First-principles data

compound	symmetry	experiment	functional	result
neodymium cobalt silicide NdCoSi3	#107	-	DFT-r2SCAN	shear strain at the peak stress 25 %; ideal shear strength of the (001) planes along a 13.77 GPa
intermetallic CsBaBi	#216	-	r2SCAN+rVV10	computed least direct gap 1.72 eV
orthorhombic perovskite YScO3	-	-	diffusion Monte Carlo on cohesion (with LDA's fixed nodes)	cohesive energy by diffusion Monte Carlo 7.25 eV per atom
intermetallic YFe	#166	-	DFT-r2SCAN	largest atomic moment 2.37 μB; magnetisation 0.41 T; size of the spin polarisation at Fermi level 29 %; lead of parallel spins over the best other order 27 meV per magnetic atom
BiS	P-3m1	BiS (phase not stated): density = 7.7 g/cm³	r2SCAN+rVV10	density 7.25 g/cm³; energy above competing phases 40 meV/atom; cohesive energy 3.15 eV/atom; states at Fermi level 0.09 per eV per atom
rutile (TiO2)	-	bulk modulus = 224 GPa (rutile)	r2SCAN+U+rVV10	bulk modulus 240 GPa
NaI3O8	#81	-	derived from diffusion Monte Carlo on cohesion (with LDA's fixed nodes) and from the RPA on formation and cohesion (on r2SCAN's orbitals)	shortfall of the RPA's cohesive energy 0.11 eV per atom
intermetallic MnCo3Ga4	#139	-	DFT-r2SCAN	computed band gap 0.0 eV
WRu3	P-6m2	-	DFT-r2SCAN	volume 14 Å³ per atom
B2 MnZn	#221	Mn0.50Zn0.50 (alloy, β1, CsCl type, Pm-3m): ordered moment = 3.4 μB (for Mn, canted, total Mn moment, neutron diffraction)	DFT-r2SCAN	largest atomic moment 3.83 μB; magnetisation 0.00 T; size of the spin polarisation at Fermi level 0.00 %; lead of parallel spins over the best other order -25 meV per magnetic atom
intermetallic MnFe4Ga (021) surface	#2	-	DFT-r2SCAN	work function 4.6 eV
MnP-type IrSi	#62	formation enthalpy = -128.8 kJ/mol, or -0.6675 eV/atom (powder, high-temperature direct synthesis calorimetry)	DFT-PBEsol	formation energy -0.7 eV per atom
intermetallic Mn5Os3	#65	-	r2SCAN+DMFT at 600 K with a fixed double counting, paramagnetic	paramagnet's gap by DMFT 0.0 eV; largest instantaneous local moment along one axis by DMFT 2.54 μB; lasting local moment by DMFT 1.60 μB
calcium magnesium phosphide CaMg2P2	#164	-	derived from diffusion Monte Carlo on cohesion (with LDA's fixed nodes) and from the RPA on formation and cohesion (on r2SCAN's orbitals)	shortfall of the RPA's cohesive energy 0.12 eV per atom
intermetallic Sm2Co2Ga	#71	-	DFT-r2SCAN	density 8.25 g/cm³; energy above competing phases 65 meV/atom; states at Fermi level 0.48 per eV per atom
XA-type Fe2CoSi	-	-	DFT-PBEsol	bulk modulus 248 GPa